{"compound": "hcp Cu", "space_group": "P63/mmc", "system": "+0.75% biaxial strain in the (10-10) plane", "method": "PBEsol", "N(E) within ~0.2 eV of E_F [states/eV per atom]": 0.326, "average Fermi velocity [10⁵ m/s]": 9.668, "strain energy per atom [meV per atom]": 0.896, "average in-plane stress (tensile positive) [GPa]": 1.791}
{"compound": "Ge₃C", "space_group": "P4̄m2", "system": "(110) biaxial strain, ε = -1.2%", "method": "PBEsol", "N(E) within ~0.2 eV of E_F [states/eV per atom]": 0.065, "strain energy per atom [meV per atom]": 3.210, "average in-plane stress (tensile positive) [GPa]": -2.413}
{"compound": "ZrW₃Si₄", "space_group": "Pmm2", "system": "[001]–[010] shear strain: +3%", "method": "PBE", "N(E) within ~0.2 eV of E_F [states/eV per atom]": 0.424}
{"compound": "NbV₂MoSe₆", "space_group": "R3", "method": "PBEsol", "remark": "doubtful", "N(E) within ~0.2 eV of E_F [states/eV per atom]": 0.688, "degree of spin polarisation around E_F [%]": 20.44, "largest local spin magnetic moment μ_spin [μB]": 1.254}
{"compound": "RuCoNi", "space_group": "I4mm", "method": "PBEsol", "N(E) within ~0.2 eV of E_F [states/eV per atom]": 1.437, "average Fermi velocity [10⁵ m/s]": 2.953, "degree of spin polarisation around E_F [%]": -4.01}
{"compound": "β-cobalt", "method": "PBEsol", "N(E) within ~0.2 eV of E_F [states/eV per atom]": 1.140, "average Fermi velocity [10⁵ m/s]": 3.768, "degree of spin polarisation around E_F [%]": -73.17, "polycrystalline shear modulus in the Voigt-Reuss-Hill approximation [GPa]": 118.8, "Young's modulus E in the Hill approximation [GPa]": 307.3, "C11 [GPa]": 340.9, "experiment": "Young's modulus = 199.7 GPa (β (fcc), 298 K), C11 = 225 GPa (298 K); Co (P63/mmc): shear modulus = 76.5 GPa"}
{"compound": "rock-salt LaS", "space_group": "Fm-3m", "method": "r²SCAN+rVV10", "N(E) within ~0.2 eV of E_F [states/eV per atom]": 0.523, "average Fermi velocity [10⁵ m/s]": 7.567}
{"compound": "HfNi₂Si₂", "space_group": "I4/mmm", "system": "(001) biaxial strain, ε = +1%", "method": "rVV10+SOC", "N(E) within ~0.2 eV of E_F [states/eV per atom]": 0.501}
{"compound": "ordered GaAs₀.₅Sb₀.₅", "space_group": "R3m", "system": "+4.5% strain applied along the [0001] axis", "method": "PBE", "N(E) within ~0.2 eV of E_F [states/eV per atom]": 0.038}
{"compound": "TlAuS₂", "space_group": "P6₃/mmc", "method": "PBEsol", "N(E) within ~0.2 eV of E_F [states/eV per atom]": 0.679}
{"compound": "ScP₂S₄I", "space_group": "P4/mmm", "system": "at a pressure of 4.5 GPa", "method": "AM05", "N(E) within ~0.2 eV of E_F [states/eV per atom]": 0.272}
{"compound": "NaFe₂O₃", "space_group": "P3̄m1", "system": "+1.5% strain applied along the [11̄00] axis", "method": "PBE", "remark": "not the ground state; doubtful", "N(E) within ~0.2 eV of E_F [states/eV per atom]": 0.350, "degree of spin polarisation around E_F [%]": -97.15}
{"compound": "TiWAl₆", "space_group": "P4/mmm", "system": "(001) biaxial strain, ε_∥ = -2.4%, ε_⊥ = 0", "method": "PBE", "N(E) within ~0.2 eV of E_F [states/eV per atom]": 0.302, "strain energy per atom [meV per atom]": 19.61, "average in-plane stress (tensile positive) [GPa]": -8.903}
{"compound": "Si3Ge2Sn", "space_group": "P3m1", "system": "+1.2% biaxial strain in the (10-10) plane", "method": "LAK", "N(E) within ~0.2 eV of E_F [states/eV per atom]": 0.026}
{"compound": "PtCu₆", "space_group": "R3̄m", "system": "(0001) biaxial strain, ε = -1%", "method": "WC", "N(E) within ~0.2 eV of E_F [states/eV per atom]": 0.330}
{"compound": "Ba2TiMoO6", "space_group": "P4/mmm", "system": "-3.6% uniaxial strain along [110], other dimensions held", "method": "PBEsol", "N(E) within ~0.2 eV of E_F [states/eV per atom]": 0.227, "tension-positive uniaxial stress [GPa]": -13.73}